Calculated properties

* Y4InN5 in #166, in the Sc4InN5 lattice: PBE calculated bandgap 0.4 eV
* BiVO4 in #115, under an applied pressure of 5 GPa: WC calculated bandgap 0.0 eV
* MnCl2 in #225: rSCAN (remark: not the ground state) calculated bandgap 3.1 eV
* WMoGeSi3 in #38, under uniaxial strain of +2% in the [100] direction: PBE calculated bandgap 0.0 eV
* ordered W0.5Mo0.5N in #25, under uniaxial strain of +1.5% in the [100] direction: r²SCAN+SOC calculated bandgap 0.0 eV
* Li2AuAs in #225: PW91 calculated bandgap 0.0 eV
* MoSSe in #187, under biaxial strain of +2% in the (0001) plane: LDA calculated bandgap 0.3 eV; vs experimental value: MoSSe (P3m1): optical gap = 1.78 eV (film, 1 layer, 0 K, photoluminescence of the neutral exciton)
* Na2SrTa2Te7 in #139: PBE calculated bandgap 0.0 eV
* GeSb2S4 in #119, under an applied pressure of 2 GPa: optB86b-vdW calculated bandgap 0.0 eV
* PbSrTi2O6 in #225: r2SCAN calculated bandgap 2.3 eV; vs experimental value: Pb0.5Sr0.5TiO3 (alloy): optical gap = 3.55 eV (film)
* ordered Ge0.1Si0.9 in #160, under uniaxial strain of +2% in the [1-100] direction: r2SCAN calculated bandgap 0.6 eV
* rhombohedral NaNbO3 in #161, [0001] axis strained by +1.5%, remaining dimensions unchanged: HSE06@PBE calculated bandgap 4.8 eV; vs experimental value: unstrained NaNbO3 (Pbcm): band gap = 3.26 eV
* InGaAl4N6 in #8, (100) biaxial strain, ε∥ = +1.6%, ε⊥ = 0: vdW-DF-cx calculated bandgap 2.4 eV
* MgCd2ZnS4 in #156, under biaxial strain of +1.5% in the (0001) plane: LDA calculated bandgap 1.3 eV
* ordered CdSe0.5Te0.5 in #115: B3PW91 calculated bandgap 1.4 eV
* cotunnite TiO2: HSEsol calculated bandgap 3.3 eV; vs experimental value: TiO2 (phase not stated): band gap = 3.1 eV (approximate)